When La2SnSe4 [I-42d, #122] is calculated with a learned potential, harmonic, on a structure that the potential relaxed and DFT didn't, the frequency of the softest zone-centre optic mode with a machine-learning interatomic potential (negative when imaginary) is -25 cm-1, the ω_max(Γ) (MLIP, no LO-TO splitting) is 178 cm-1, the MLIP-predicted frequency of the softest cell-doubling mode (negative for an unstable mode) is -21 cm-1, the frequency of the most unstable phonon mode with a machine-learned interatomic potential (negative, or 0 if all modes are stable) is -25 cm-1 and the maximum phonon frequency (machine-learning potential) is 205 cm-1. We ran r2SCAN on Sr2SnS3F2 [Pnma, #62] and found that its volume is 21.0 Å^3/atom. Experimentally, Sr2SnS3F2 (Pnma) has a volume of 20.79 Å³/atom (diffraction). When B2 YIn [Pm-3m, #221] is calculated with PBEsol, the electrical resistivity at 300 K is 27.7 uOhm cm. When PbPt(CN)4 [P2/c, #13] is calculated with r2SCAN+rVV10, the theoretical density is 4.82 g/cm^3, the energy relative to the most stable decomposition products is 306 meV atom⁻¹ and the cohesion energy is 5.69 eV/atom. When BaTh2Pd3P3 [P-6m2, #187] is calculated with r2SCAN, the E_form is -1.28 eV/atom. When Cs2NaLuF6 [Fm-3m, #225] is calculated with HSE06, the calculated lowest direct bandgap is 9.03 eV. We ran r2SCAN, from the optical spectrum on PtAuAl4 [R-3m, #166] and found that its intraband plasma energy ħω_p is 7.81 eV. We ran r2SCAN on HgSn4Se4 [I-42m, #121] and found that its E_form is -0.33 eV/atom. When K2ZnO2 [I4/mmm, #139] (temperature: 300) is calculated with Boltzmann equation in PET-MAD (on a structure that the potential relaxed and DFT didn't), the κ-weighted median phonon MFP (MLIP, BTE, 300 K) is 6.9 nm. We ran r2SCAN, for the best-conducting or the mean polarisation on B19 TiPd [Pmma] (remark: above a zero of ε1 at 1.98 eV that is too damped to count) and found that its lowest plasmon energy for the most conductive or the average polarisation is 11.31 eV. We ran r2SCAN on SrCu3Zn2 [P6/mmm, #191] and found that its volume is 16.6 Å^3/atom. When SnCl3 [R3] is calculated with r2SCAN+rVV10 (remark: with a line 94% as strong at 287 cm⁻¹), the frequency of the most intense Raman mode in the 150–450 cm⁻¹ range is 315 cm-1.